Within SevenNet-l3i5+D3(BJ) (machine-learned potential), an isolated sheet of Ga₂SeS (bilayer, parallel stacking, Se over Ga) is found to have an interlayer binding energy of the bilayer of 0.296 J/m².
Within GGA-PBE, Cd₂SSe (C2/m, No. 12) is found to have an a-axis lattice constant of 13.19 angstrom, a lattice parameter b of 3.967 angstrom, a c lattice constant of 6.933 angstrom, a calculated density of 6.257 g/cm3, an average nearest-neighbour interatomic distance of 2.685 angstrom and a β (conventional cell) of 100.6 deg.
Within GGA-PBEsol, FeNiB₂ (Pmc2₁, No. 26) (m/n superlattice, m = 1, n = 1) is found to have a mean bond length at the Ni site for 7-fold coordination of 2.112 angstrom.
half-Heusler TiNiSi was studied in TASK, where its conduction-band effective mass equals 0.90 m0.
Within PBE+U, 2H-BaMnO3 (P63/mmc) (remark: not the ground state) is found to have a net spin moment of 0.6 μB per atom.
CrFeCN (P3m1, No. 156) (m/n superlattice, m = 1, n = 1) was studied in GGA-PBE (remark: doubtful), where its largest atomic spin magnetic moment equals 1.299 Bohr magnetons.
InGaS₂ (Pmn2₁, No. 31) was studied in GGA-PBEsol, where its atomic volume equals 21 Å3/atom.
TiPt₂NiSi₄ (Pm, No. 6) was studied in rSCAN (remark: doubtful: the average over energy may be far from the value at the Fermi level itself, and can even change the other way), where its D(E) averaged from about 0.4 eV below to about 0.4 eV above E_F equals 0.475 states/eV per atom.
Within PBE+D3(BJ), an isolated sheet of HfSeTe is found to have a work function Φ of 4.8 eV.
Within SevenNet-0 (machine-learned potential), rhombohedral BiAlO3 (R3c) is found to have a ΔE_f of -2.1 eV/atom.
Within HSE06@PBE, a sheet of WSSe (two layers, turned 180°, S over a hollow) (remark: doubtful) is found to have an ionization potential of 4.5 eV.
Within SevenNet-0 (machine-learned potential), scandium niobate (Cmmm, No. 65) is found to have a ΔE_f of -3.0 eV/atom.
Within DFT-LDA, Ga4PAsBiSb (Cm) (2 + 2 superlattice) (remark: doubtful: the k-mesh, or the interpolation on it, may be too coarse) is found to have a D(E) averaged from about 0.4 eV below to about 0.4 eV above E_F of 0.088 states/eV per atom.
Within r2SCAN+rVV10, HfTiBC (Pmc2₁, No. 26) (m/n superlattice, m = 1, n = 1) is found to have a D(E) averaged from about 0.4 eV below to about 0.4 eV above E_F of 0.272 states/eV per atom.
Within PET-OMat-S (machine-learned potential), ThAg2 (P6/mmm) is found to have an atomic volume of 23 Å3/atom. Experiment gives it a volume of 22.65 Å³/atom (diffraction).
Within rev-vdW-DF2, Sn₂Ge₂TeSSe₂ (Pm, No. 6) (m/n superlattice, m = 1, n = 1) is found to have an atomic volume of 26 Å3/atom.